Calculated properties

1. 2H-MoSe₂ [P6₃/mmc, no. 194], Ga on the Mo site, on 1 of 8 sublattice sites: HSE06+D3(BJ) theoretical largest Eg near the Fermi energy 0.518 eV, theoretical E_LUMO − E_HOMO 0.021 eV, maximum local spin moment 0.202 μ_B; vs expt.: undoped MoSe2 (layer-type, P63/mmc): band gap = 1.1 eV
2. BaZnGe₃ [I4mm, no. 107]: PET-OMat-S (machine-learned potential) ΔEf -0.33 eV per atom
3. wurtzite GaP, Se on the Ga site, doped with 4.17% selenium: HSE06 hybrid DFT theoretical largest Eg near the Fermi energy 0.601 eV, theoretical E_LUMO − E_HOMO 0.000 eV, net spin magnetisation per cell 1 μ_B, maximum local spin moment 0.207 μ_B; vs expt.: GaP (P63mc): band gap = 2.19 eV (nanostructure, film, 10 K, photoluminescence excitation)
4. BaRuIrAs₂, (100) film, ~8 Å thick, outermost Ru replaced by Rh: MGGAC theoretical band gap 0.00 eV
5. MgPdCuO₄ [Imma, no. 74], Au on the Cu site, on 1 of 4 sublattice sites: r2SCAN+D3(BJ) (remark: doubtful: the moment doesn't fit the electron count, so bands are partly filled on this k-mesh) net spin magnetisation per cell 2.589 μ_B, maximum local spin moment 0.674 μ_B
6. YCo2Ga2 [I4/mmm], (100) surface, 4.0 Å film: PBEsol+DMFT maximum dynamically screened moment of a d shell in the paramagnetic state 0.376 μ_B, maximum equal-time d-shell moment 1.444 μ_B, quasiparticle mass renormalization 1.463
7. La2Ir4AsP3 [P-4m2], Pb substituting for As, 1 in 4: DFT (PBEsol) substitution energy 3.03 eV
8. Cd5ZnSe4Te2 [Cm], neutral Cd vacancy (site 4 of 5), 36-atom cell, from the pure elements: mBEEF (remark: doubtful: it includes the strain energy of another functional's geometry) ΔEf 3.36 eV
9. TiFeTe [F-43m], neutral Te-on-Ti antisite, 48-atom cell, from the pure elements: DFT (PBEsol) ΔEf 3.21 eV
10. Gd₃Cu₃Sb₄ [I4̄3d, no. 220], neutral Gd monovacancy, cell size N_atoms = 40: r2SCAN50 (remark: doubtful: the k-mesh, or the interpolation on it, may be too coarse) theoretical largest Eg near the Fermi energy 1.629 eV, theoretical E_LUMO − E_HOMO 1.629 eV, net spin magnetisation per cell 80 μ_B
11. Sc6RuP2 [P-62m], (10-10) surface, 18.5 Å film: HSEsol+SOC (remark: doubtful: it includes the strain energy of another functional's geometry) surface energy per unit area 0.92 J/m2
12. MgMnSi [P4/nmm, no. 129], (100)-oriented surface, d_slab = 5.7 Å: HSE06 hybrid DFT theoretical band gap 0.00 eV
13. LaNi4Zn2 [I4/mmm]: DFT (PBEsol) lowest zone-center optical phonon frequency (negative if imaginary) 94.32 cm-1
14. wurtzite AlP, (112̄0)-oriented surface, d_slab = 7.7 Å: revTPSS (remark: doubtful: it includes the strain energy of another functional's geometry) surface energy per unit area 0.83 J/m2
15. TiZn₃ [P6₃/mmc, no. 194], (0001)-oriented surface, d_slab = 4.3 Å: DFT-LDA (remark: doubtful: it includes the strain energy of another functional's geometry) surface energy per unit area 1.62 J/m2
16. Ti2V2GaS8 [Imm2]: r2SCAN meta-GGA D(E) averaged from about 0.4 eV below to about 0.4 eV above EF 0.255 states/eV per atom, spin polarization near the Fermi level 54.88 %, maximum local spin moment 1.769 μ_B
17. AgInSeTe [R3m, no. 160], S on the Te site, on 1 of 7 sublattice sites: vdW-DF-cx D(E) averaged from about 0.4 eV below to about 0.4 eV above EF 0.265 states/eV per atom
18. BaIn₂Ga₂ [I4/mmm, no. 139], (100)-oriented surface, d_slab = 4.7 Å: DFT (PBEsol) surface energy per unit area 0.71 J/m2
19. Mn₉SiGe₂ [P3̄m1, no. 164]: r2SCAN+rVV10 D(E) averaged from about 0.4 eV below to about 0.4 eV above EF 0.746 states/eV per atom, spin polarization near the Fermi level -28.58 %, maximum local spin moment 3.157 μ_B, E_mix (ref. Mn₃Ge and Mn₃Si, both Pm3̄m) 7.675 meV atom⁻¹
20. Sc₂HfB₆ [P6/mmm, no. 191], neutral B monovacancy, 27-site supercell, all Δμ = 0 relative to the elemental phases: DFT (PBEsol) ΔEf 3.81 eV
21. Ti₅Rh₃ [P4/mmm, no. 123], Ta on the Ti site (site 1 of 3), on 1 of 20 sublattice sites: r2SCAN meta-GGA lattice parameter a 3.078 Å, unit-cell parameter c 12.85 Å, ⟨d⟩ from the doped site to its 8 NNs 2.674 Å, relative change in mean atomic volume 0.646 %
22. CoCuSn₂ [P3̄m1, no. 164], (101̄0)-oriented surface, d_slab = 3.4 Å: DFT (PBEsol) vacuum work function 4.46 eV
23. WMo₂Se₃Te₃ [Cm, no. 8]: vdW-DF-cx theoretical lowest direct bandgap 1.340 eV
24. Rh8Al [I4/mmm]: r2SCAN meta-GGA D(E) averaged from about 0.2 eV below to about 0.2 eV above EF 1.431 states/eV per atom
25. Hf₄NbC₂N₃ [C2/m, no. 12], neutral N monovacancy (next to 6 Hf), 30-site supercell, all Δμ = 0 relative to the elemental phases: r2SCAN meta-GGA (remark: doubtful: two programs disagree under PBEsol) ΔEf 3.67 eV
26. V₃Ru₂Ga₂ [R3̄m, no. 166]: TM D(E) averaged from about 0.2 eV below to about 0.2 eV above EF 0.410 states/eV per atom
27. BaBePH [P3m1, no. 156], (112̄0)-oriented surface, d_slab = 17.9 Å: rVV10+SOC surface energy per unit area 0.69 J/m2
28. Mg₂C₃ [C2/m, no. 12], (010)-oriented surface, d_slab = 14.0 Å: r2SCAN meta-GGA surface energy per unit area 0.78 J/m2
29. Y₄RuCu₂Zn [R3̄m, no. 166], (112̄0)-oriented surface, d_slab = 4.9 Å: r2SCAN meta-GGA vacuum work function 2.96 eV
30. Y₃AgIn₃Ge₂ [P31m, no. 157], neutral In monovacancy, cell size N_atoms = 27: DFT (PBEsol) D(E) averaged from about 0.4 eV below to about 0.4 eV above EF 0.495 states/eV per atom
31. Au5CuSn6 [P-31m], (10-10) surface, 19.3 Å film: r2SCAN meta-GGA (remark: doubtful) D(E) averaged from about 0.2 eV below to about 0.2 eV above EF 0.402 states/eV per atom
32. Ti₂ZnN MAX phase, Al on the Zn site, on 1 of 8 sublattice sites: r2SCAN meta-GGA D(E) averaged from about 0.4 eV below to about 0.4 eV above EF 0.470 states/eV per atom